DFT results

| formula | space group | system | lab value | functional | theoretical band gap [eV] |
|---|---|---|---|---|---|
| TiFe2Al | P4/mmm | -2.25% biaxial strain in the (100) plane | - | WC | 0.00 |
| delafossite CuScO₂ | R3̄m | - | optical gap = 3.88 eV (3-layer polytype, powder, UV-vis absorption spectra) | B3LYP | 4.05 |
| Al1 Cd3 O6 Sc1 | R3m | on the lattice of ScZn3AlO6 | - | DFT-PBEsol | 0.95 |
| Ru3 Ta1 | Pm3̄m | - | - | PBEsol+SOC | 0.00 |
| Ba2 O6 Sn1 Ti1 | Fm3̄m | - | - | AM05 | 2.63 |
| Hg2 S3 Sn4 Te3 | Pm | at 1 GPa | - | r2SCAN+rVV10 | 0.57 |
| N3 Sc2 Ti1 | Cmcm | - | - | DFT-HSE06 | 0.00 |
| Al1 Ga2 In1 Sb4 | I4̄ | - | - | SCAN | 0.39 |
| Al3 Ba2 In1 O8 | P3 | on the lattice of Ba2Al3GaO8 | - | DFT-r2SCAN | 3.52 |
| hexagonal Pt₂Si | - | +3.38% shear strain between [0001] and [1-100] | - | DFT-HSE06 | 0.00 |
| Bi1 Ni9 O3 Sb2 | P3̄m1 | +3.6% shear strain between [0001] and [1-100] | - | PBEsol+DMFT | 0.00 |
| Mg2 Rh4 Si3 Sn1 Y2 | P1̄ | P-1 order with 42% unlike pairs | - | HISS | 0.00 |
| Ge1 Hf1 O3 | Pm3̄m | - | - | AM05 | 1.51 |
| Mg2 Se2 Te1 Zn1 | I4̄m2 | +2.25% shear strain between [100] and [001] | - | GW (G0W0 from r2SCAN) | 3.17 |
| MgZn3Hg2Te6 | C2 | -1.6% biaxial strain in the (001) plane | - | revM11 | 5.56 |
| SrAg2S2 | I41/amd | +0.75% uniaxial strain along [100] | - | DFT-HSE06 | 3.11 |
| Zr3TiO8 | P-43m | at 5 GPa | - | TM | 3.54 |
| Be4 Mg2 Se1 Te5 | Cm | - | - | DFT-r2SCAN | 2.58 |
| Co3 Ir1 | Imm2 | +1.6% biaxial strain in the (001) plane | - | OFR2 | 0.00 |
| C₃H₄I₂O₂ | P2₁/c | at 1 GPa | - | HSE06+D3 | 3.79 |
| Ca1 Fe1 Ge1 O6 Sr1 | I4̄m2 | - | - | DFT-PBEsol | 0.00 |
| WV2C | Cmcm | +1% uniaxial strain along [100] | - | DFT-PBEsol | 0.00 |
| Co2 Fe1 Ni2 | R3m | +0.75% biaxial strain in the (0001) plane | - | PBEsol+DMFT | 0.00 |
| Ti2MnRh2PdGa2 | P-4m2 | - | - | DFT-r2SCAN | 0.00 |